Simulation summary

Formula & Symmetry & Case & Theory & Remark & Result & lab value \\
\hline
ScAlO3 & C2/m & (100) surface, 12.5 Å film & HSE06 & - & E_vac − E_CBM 1.53 eV & - \\
rhombohedral NiS (11-20) & - & 4.7 Å thin film & PBE & - & electron work function 5.01 eV & - \\
hexagonal WS2 & P63/mmc & - & LDA & - & calculated Eg^dir 1.837 eV & smallest direct gap 1.98 eV (300 K, A exciton transition energy, exciton binding not added) \\
MnP-type NiSi & - & - & PBE & doubtful: it includes the strain energy of another functional's geometry & formation energy from the elements -0.48 eV atom⁻¹ & formation enthalpy -86.3 kJ/mol \\
hexagonal VMoS4 & P-6m2 & - & PBE+D3(BJ) & - & density of states within about 0.4 eV of the Fermi energy 0.292 states/eV per atom; electron spin polarization in an energy window around EF -19.13 %; maximum local spin moment 0.695 μB & - \\
cubic HfPbSr2O6 & Fm-3m & - & PBEsol & - & ρ_calc 7.594 g/cm3; average nearest-neighbour interatomic distance 2.224 Å; unit-cell parameter a 8.314 Å; mean Sr–neighbor distance (12 nearest neighbors) 2.940 Å & - \\
tetragonal Al4CuRu (100) & P4/nmm & 10.3 Å thin film & SevenNet-0 (machine-learned potential) & - & γ_surf 1.11 J/m^2 & - \\
Mg3NP & Pnma & (100) surface, 11.8 Å film & PBE & - & IP 3.40 eV & - \\
YScF6 & Fm-3m & - & revPBE & - & calculated maximum bandgap in the neighbourhood of the Fermi energy 6.715 eV; calculated E_LUMO − E_HOMO 6.715 eV & - \\
tetragonal TaVC2 & P4/mmm & nitrogen dopant on a carbon site (next to 4 Ta and 2 V), 1/16 substitution & PBEsol & doubtful & energy of substitution -1.44 eV & - \\
TiPtSe3Te & Cm & sheet, 1 layer & PBE+D3(BJ) & - & average nearest-neighbour interatomic distance 2.511 Å; vertical distance between the top and bottom atoms 3.423 Å; unit-cell parameter a 3.621 Å; b-axis lattice constant 6.054 Å & - \\
spinel Zn2SnO4 & Fd-3m & neutral O vacancy, 28-atom cell, from the pure elements & PBE+D3 & doubtful: it includes the strain energy of another functional's geometry & formation energy E_f 2.52 eV & - \\
MgCuAl2 & Cmcm & (001) surface, 10.6 Å film & PBE & - & density of states within about 0.2 eV of the Fermi energy 0.407 states/eV per atom & - \\
orthorhombic In2PBr & Pmn21 & - & PET-OMat-S+D3(BJ) (machine-learned potential) & - & atomic volume 28.9 A^3/atom & - \\
wurtzite ZnSe (10-10) & P63mc & 6.9 Å thin film & r2SCAN & - & E_vac − E_CBM 3.58 eV & ZnSe (F-43m): electron affinity 4.09 eV (approximate value) \\
monoclinic ordered Hf0.5Ti0.5S2 & Pc & phosphorus dopant on a sulfur site (site 4 of 4), 1/16 substitution & r2SCAN & - & total magnetization of the cell 1 μB; maximum local spin moment 0.258 μB & - \\